Benchmark for Lu2CCl2 (R-3m)

Lattice constant c: calculated: HSE06+D3 27.63 Å; r2SCAN+D3(BJ) 27.12 Å | lab: 27.16 Å (3R)
Lattice constant a: calculated: HSE06+D3 3.604 Å; r2SCAN+D3(BJ) 3.579 Å | lab: 3.602 Å (3-layer polytype, X-ray diffraction)